According to DFT-r2SCAN, Nb4AsP3 (space group Cm) has a lattice parameter a of 15.32 Å, a unit cell dimension b of 3.377 Å and a c lattice constant of 12.02 Å.

According to DFT-PBEsol, PtSeTe (space group No. 11) has a lattice parameter a of 4.989 Å, a unit cell dimension b of 3.913 Å, a c lattice constant of 6.751 Å, a calculated density of 10.12 g/cm³, a mean NN distance of 2.578 Å and a β (conventional cell) of 90.67 °.

According to DFT-r2SCAN, a substitutional Sr impurity at the Na site (site 1 of 2) in Na₂MnSiO₄ (space group No. 7) (1 in every 8 substituted) has a lattice parameter a of 5.380 Å, a unit cell dimension b of 5.694 Å, a c lattice constant of 8.827 Å, an average distance from the impurity site to the 4 nearest atoms of 2.459 Å and a per-atom volume change ΔV/V_0 of 3.566 %.

According to DFT-r2SCAN, Zn₈S₃Se₃Te₂ (space group No. 156) has a lattice parameter a of 4.013 Å and a c lattice constant of 26.30 Å.

At the DFT-r2SCAN level, a substitutional P impurity at the N site (site 2 of 4) in Ti₂W₅C₃N₄ (space group No. 156) (8.33% P doping) shows a lattice parameter a of 2.915 Å, a c lattice constant of 19.88 Å, an average distance from the impurity site to the 6 nearest atoms of 2.327 Å and a per-atom volume change ΔV/V_0 of 2.213 %.

At the DFT-r2SCAN level, a substitutional Cd impurity at the Al site in ScCr₂AlS₆ (space group No. 146) (1 in every 4 substituted) shows a lattice parameter a of 6.180 Å, a c lattice constant of 16.67 Å, an average distance from the impurity site to the 6 nearest atoms of 2.618 Å and a per-atom volume change ΔV/V_0 of 1.419 %.

At the r2SCAN+D3(BJ) level, P substituting for S (site 2 of 2) in Pt3S2Se2Te2 (space group P3m1) (1 in 8) shows a lattice parameter a of 3.794 Å, a c lattice constant of 15.09 Å, an average distance from the impurity site to the 3 nearest atoms of 2.452 Å and a per-atom volume change ΔV/V_0 of -1.427 %.

According to r2SCAN+D3(BJ), In₃Ga₃Se₄Te₂ (space group No. 8) has a lattice parameter a of 17.29 Å, a unit cell dimension b of 3.979 Å, a c lattice constant of 12.42 Å, a calculated density of 5.306 g/cm³, a mean NN distance of 2.563 Å and a β (conventional cell) of 124.5 °.

At the DFT-r2SCAN level, Sn₂Ge₃SiN₈ (space group No. 160) shows a lattice parameter a of 5.946 Å and a c lattice constant of 14.74 Å.

At the DFT-r2SCAN level, VIr3 (space group Pm-3m) shows a lattice parameter a of 3.809 Å. In the lab, it shows a = 3.81 Å (diffraction).

According to DFT-r2SCAN, TiV₂MoO₁₀ (space group No. 75) has a lattice parameter a of 6.589 Å and a c lattice constant of 4.128 Å.

At the DFT-r2SCAN level, Hf₉TiIn₂ (space group No. 123) shows a lattice parameter a of 4.409 Å and a c lattice constant of 13.24 Å.